| Crystal | Space group | System | lab value | Functional | Remark | Result |
|---|---|---|---|---|---|---|
| θ-Al2Cu | I4/mcm | (100) surface, 5.9 Å film | bulk Al2Cu (Al2Cu type, I4/mcm): band gap 0 eV (a metal, no gap) | PW91 | - | calculated VBM–CBM gap 0.00 eV |
| Pt2Mo-type MoNi2 | - | (110) facet, 6.3 Å slab | - | PBE | - | workfunction 4.94 eV |
| LaNiAlSb | Pmn21 | - | - | LDA | - | density of electronic states g(E) within roughly 0.2 eV on either side of the Fermi level 0.737 states/eV per atom |
| B1 cesium chloride | - | neutral Cl self-interstitial, 32-atom simulation cell | - | PBE+D3(BJ) | - | total spin moment ms of the cell 1 μ_B; largest atomic spin magnetic moment 0.324 μ_B |
| sodium iron arsenide | P4/nmm | - | - | PBE | doubtful | density of electronic states g(E) within roughly 0.4 eV on either side of the Fermi level 0.651 states/eV per atom |
| CaFe2P2 | I4/mmm | (101) facet, 10.7 Å slab | - | vdW-DF | doubtful | density of electronic states g(E) within roughly 0.2 eV on either side of the Fermi level 0.842 states/eV per atom |
| selenium | C2 | - | Se (P21/c): volume 29.81 Å³/atom (299 K, diffraction) | MACE-MPA-0+D3(BJ) (machine-learned potential) | doubtful: it relaxed to a cell whose proportions differ from the given one's by over 8% | V/N 28.7 A^3/atom |
| zinc blende Si0.5Ge0.5 | - | (110) facet, H-passivated thin film, t = 11.8 Å | - | PBEsol | - | electron affinity (EA) 3.55 eV |
| wurtzite BeO | P63mc | (10-10) surface, 7.0 Å film | - | PBEsol | - | E_vac − E_VBM 7.10 eV |
| MgGa3 | P63/mmc | - | - | SCAN | doubtful | density of electronic states g(E) within roughly 0.4 eV on either side of the Fermi level 0.385 states/eV per atom |
| VMoC | I-4m2 | (100) facet, 4.2 Å slab | - | PET-OMAD-S (machine-learned potential) | - | specific surface energy 2.36 J m-2 |
| ordered GaSe0.75S0.25 | P3m1 | Si dopant on a Ga site (site 3 of 4), site fraction 1/16 | - | PBE+D3 | doubtful: it includes the strain energy of another functional's geometry | ΔE_sub 1.63 eV |
| Pb2SnS2Te | P3m1 | (11-20) facet, 6.5 Å slab | - | PBEsol | doubtful: it includes the strain energy of another functional's geometry | specific surface energy 0.50 J m-2 |
| Ag6AlSb | Pmm2 | - | - | PBEsol | - | density of electronic states g(E) within roughly 0.4 eV on either side of the Fermi level 0.251 states/eV per atom |
| ordered HfSi0.5Sn0.5 | P21/m | - | - | PBEsol | - | min. internuclear distance 2.486 Å |
| titanium dioxide | I41/amd | Al dopant on a Ti site, +2.4% biaxial strain in the (001) plane, 1/8 doping | - | SevenNet-0+D3(BJ) (machine-learned potential) | - | ΔE_sub 0.97 eV |